compound, symmetry, case, theory, calculated band gap [eV], expt.
chalcopyrite CuGaTe₂, -, -, WC, 0.30, band gap = 1.24 eV (chalcopyrite)
GaAlAs2, Cm, -, LDA, 0.93, -
cubic AlLaO₃, -, uniaxial strain ∥ [110]: +3%, r2SCAN+D3(BJ)-ATM+SOC, 3.68, "unstrained AlLaO3 (R-3c): band gap = 5.6 eV (single crystal, optical measurement)"
GaB6P7, R3m, -, PBE, 0.00, -
orthorhombic BaTiO₃, -, -, B3LYP, 4.02, "BaTiO3 (perovskite): band gap = 3.4 eV (thermal gap (electron-hole ionisation enthalpy), extrapolated to 0 K)"
orthorhombic Ta₂Se₅, Cmmm, -, WC, 0.00, -
Co5Pd3, C2/m, -, vdW-DF-cx, 0.00, -
orthorhombic Pb₃ZrTi₂O₉, Cmmm, at p = 6 GPa, r2SCAN+rVV10, 2.38, -
moissanite-6H (SiC), -, -, r²SCAN, 2.40, "band gap = 3.0 eV (6H, 300 K)"
trigonal In₂GaAlN₄, P3m1, -, PBE0@PBE, 2.10, -
rhombohedral SiSn, R-3m, -, LDA, 0.32, -
tetragonal LaAgHf₂O₆, P4/mmm, -, PBEsol, 1.53, -
MgTiSe3, P4mm, -, r2SCAN+D3(BJ), 0.93, -
orthorhombic AlNbO₄, Cmmm, "under biaxial strain of +2.4% in the (010) plane, other dimensions fixed", HSE06@PBE, 3.42, -
LaSc2S4I, P4/mmm, "-3% uniaxial strain along [100], other dimensions held", PBEsol, 0.64, -
tetragonal MgScTe₂I, I-4m2, -, HSE06, 1.65, -